Simulation summary

- Ag3KO6Rb2 [C2/m, no. 12]: DSH calculated VBM–CBM gap 3.5 eV
- MnV4 [I4/m, no. 87]: HISS calculated VBM–CBM gap 0.0 eV
- Ge2MnTe4 [R-3m, no. 166], (0001) biaxial strain, ε = +1.5%: r²SCAN+rVV10 calculated VBM–CBM gap 0.0 eV
- B2 WMo [Pm-3m], +2% biaxial strain in the (001) plane, other dimensions held: PBEsol calculated VBM–CBM gap 0.0 eV
- Au4MnS4 [I-42m, no. 121]: HSE06 calculated VBM–CBM gap 0.0 eV
- Ni12AlSi3 [P4/mmm]: HSE12 calculated VBM–CBM gap 0.0 eV
- Al5Ir2Ta [I4/mmm, no. 139]: BLYP calculated VBM–CBM gap 0.0 eV
- Pb2S3Sn4Te3 [P3m1, no. 156]: HSE06 calculated VBM–CBM gap 0.3 eV
- Co3Mn [P-6m2, no. 187], using the Co3Pt cell parameters: BEEF-vdW calculated VBM–CBM gap 0.0 eV
- C30H36Br2N2S4 [P-1, no. 2]: HSE06+D3 calculated VBM–CBM gap 1.3 eV
- AlCuV [I4mm, no. 107]: HSE06 calculated VBM–CBM gap 0.0 eV
- Al2O7W2 [C2/m, no. 12]: HSE03 calculated VBM–CBM gap 0.0 eV
- CdO2Sn [Pmm2, no. 25], at a pressure of 8 GPa: HSE06+D3 calculated VBM–CBM gap 0.8 eV
- LuZnPO [R-3m], +1.2% uniaxial strain along [0001]: HSE06 calculated VBM–CBM gap 1.7 eV
- BrCl3GaNa [Cm, no. 8], -3.6% strain along the [010] axis, no transverse cell relaxation: GLLB-SC calculated VBM–CBM gap 6.6 eV
- CN5NbTaW4 [Pm, no. 6]: r²SCAN-L calculated VBM–CBM gap 0.0 eV
- Cr4InNiSe8 [F-43m, no. 216], +2.25% uniaxial strain parallel to [001]: HSE06 (remark: doubtful: the run may have ended in a false, metastable or unconverged electronic or spin state) calculated VBM–CBM gap 0.0 eV
- S2Se2TiZr [P2/m, no. 10], (100) biaxial strain, ε = +0.75%: HSE06+D3 calculated VBM–CBM gap 0.8 eV
- Cd3MnS3Se [Amm2, no. 38]: TASK calculated VBM–CBM gap 2.1 eV
- Hf2N5NbZr2 [R-3m, no. 166]: HISS calculated VBM–CBM gap 0.0 eV
- Ag3AuSb4Te4 [P1, no. 1], Cm atomic arrangement: HSE06 calculated VBM–CBM gap 0.0 eV
- Ag2GeS3 [Cc, no. 9], (001) biaxial strain, ε = +1.5%: PBEsol calculated VBM–CBM gap 0.3 eV [experimental value: unstrained Ag2GeS3 (Cmc21): band gap 1.98 eV (optical absorption edge)]
- Bi2TlS4Cl [C2/m], at 1.5 GPa: SCAN0 calculated VBM–CBM gap 2.5 eV
- Pd2Ti [I4/mmm, no. 139], +3% strain along the [100] axis, no transverse cell relaxation: MS2 calculated VBM–CBM gap 0.0 eV